Ba3Pb2Nb4O15 (P3m1) by SevenNet-0+D3(BJ) (machine-learned potential) => frequency of the lowest Γ-point optical mode (negative values denote imaginary frequencies) -99.79 cm-1
AgCuMgSiSe4 (I-4) by DFT (r2SCAN) => directionally averaged hole effective mass (harmonic mean) 0.426 m0, median photon energy hν for optical transitions 5.385 eV
RuAu6Al (P4/mmm) by TASK => total magnetic moment per atom 0.00 μ_B/atom
FeSc2Si2 (P4/mbm), on the lattice of FeTi2Si2 by OFR2 => calculated electronic band gap 0.00 eV
MgNa2SnS4 (I-4), lattice parameters set to MgNa2SnSe4 values by DFT (PBEsol) => stiffness matrix element C13 11.74 GPa, stiffness matrix element C33 13.68 GPa, stiffness matrix element C44 14.64 GPa, ν (Hill average) 0.225, longitudinal wave speed cL in a polycrystal 3.478 km s⁻¹, S-wave velocity of the polycrystalline material 2.071 km s⁻¹
RuNi2Pt2Pd (P4mm) by DFT (r2SCAN) => density of states within about 0.4 eV of the Fermi energy 1.164 states/eV per atom, spin polarization around the Fermi energy -24.11 %, max. atomic spin moment ms 0.971 μB
YRuPO (P4/nmm), (001) biaxial strain, ε∥ = +1%, ε⊥ = 0 by HISS => density of states within about 0.2 eV of the Fermi energy 0.224 states/eV per atom
MgCd2Se3 (P3m1), lattice parameters set to MgCd2S3 values by DFT (PBEsol) => directionally averaged hole effective mass (harmonic mean) 0.274 m0
ordered In0.5Ga0.5As0.25Sb0.75 (R-3m), lattice parameters set to In2Ga2PSb3 values by HSE12s (remark: doubtful) => density of states within about 0.2 eV of the Fermi energy 0.415 states/eV per atom
Nb3Cr2Mo3 (Immm), lattice parameters set to Nb3W2Mo3 values by DFT (r2SCAN) => density of states within about 0.2 eV of the Fermi energy 0.564 states/eV per atom
ordered Cd0.25Zn0.75Se0.75Te0.25 (Imm2) by DFT (PBEsol) => electron band mass 0.07 m0
Fe5Mn6Ge (Immm) by DFT (r2SCAN) => density of states within about 0.4 eV of the Fermi energy 0.634 states/eV per atom, spin polarization around the Fermi energy -49.07 %, max. atomic spin moment ms 3.578 μB
Cu6AuSn (P-6m2) by SevenNet-l3i5 (machine-learned potential) => K0 130 GPa
LaYMgAl (P4mm), on the lattice of LaYAgAl by hybrid DFT (HSE06) => density of states within about 0.2 eV of the Fermi energy 0.520 states/eV per atom
Mg2Cd3S5 (I-4m2) by MS1 => electron band mass 0.23 m0
Sc4N2Te3 (Pnma) by GW (G0W0@PBE) => calculated min. direct gap 2.088 eV
CoAs (P63/mmc) by DFT (PBEsol) => atomic volume 13.2 Å3/atom; vs measured: CoAs (Cmcm): volume 13.43 Å³/atom (diffraction)
Ti2NbAl9 (C2/m), ε_biax = +2% in the (001) plane by DFT (r2SCAN) => longest Nb bond length in the first coordination shell 2.927 Å, strain along the (001) plane normal -1.081 %
Zr6W (R-3) by DFT (r2SCAN) => formation energy from the elements 0.10 eV/atom
UCd2P2O10 (C2/m) by PBEsol+SOC => calculated electronic band gap 1.51 eV
Rb2LiCrI6 (P-3m1) by DFT (r2SCAN) => total magnetic moment per atom 0.30 μ_B/atom
Hf2Zr2S5Se3 (Pm) by HSE06+D3 => atomic volume 24.1 Å3/atom
VCd3 (Pm-3m), uniaxial strain ε = -1% along [110] by AM05 (remark: not the ground state) => density of states within about 0.2 eV of the Fermi energy 1.025 states/eV per atom, average Fermi velocity 2.914 10⁵ m/s, spin polarization around the Fermi energy 26.41 %, max. atomic spin moment ms 2.455 μB, elastic strain energy 0.520 meV atom⁻¹, uniaxial stress (tension positive) -0.791 GPa
Pb4SSe2Te (C2/m), -1.5% biaxial strain in the (001) plane by PET-OMAD-S (machine-learned potential) => elastic strain energy 3.176 meV atom⁻¹, half-trace of the in-plane stress tensor (compression negative) -1.169 GPa
ordered Sn0.5Ge0.5Se (C2/m), uniaxial ε_[0001] = +2%, ε⊥ = 0 by DFT (PBEsol) => elastic strain energy 2.589 meV atom⁻¹, uniaxial stress (tension positive) 1.867 GPa
Ti4MoCu3 (P4/mmm) by DFT (r2SCAN) => lattice parameter a 3.134 Å, cell length c 12.07 Å, crystallographic density Dx 6.698 g/cc, average nearest-neighbor distance 2.674 Å, shortest Cu–neighbor distance in the first coordination shell 2.663 Å, longest Cu bond length in the first coordination shell 3.134 Å
Sr2CoPO6 (Fm-3m) by DFT (r2SCAN) (remark: doubtful: the run may have ended in a false, metastable or unconverged electronic or spin state) => density of states within about 0.2 eV of the Fermi energy 0.388 states/eV per atom, stiffness matrix element C11 -852.1 GPa, stiffness matrix element C12 679.7 GPa
YOs3B2 (P6/mmm) by HSE12s => calculated electronic band gap 0.00 eV; vs measured: YOs3B2 (orthorhombic): band gap 0 eV (a metal, no gap)
Al3Se2S (P3m1), external pressure of 3 GPa by DFT-LDA => atomic volume 21.6 Å3/atom
ScInGaCoO6 (R3) by mBEEF (remark: doubtful: it includes the strain energy of another functional's geometry) => formation energy from the elements -2.21 eV/atom
CsInI3 (R-3), ε_biax = -1.5% in the (0001) plane by DFT (PBEsol) => strain along the (0001) plane normal 1.839 %
BaPt2BiSb (P21/m), on the lattice of BaAu2BiSb by DFT (PBEsol) (remark: doubtful) => density of states within about 0.2 eV of the Fermi energy 0.576 states/eV per atom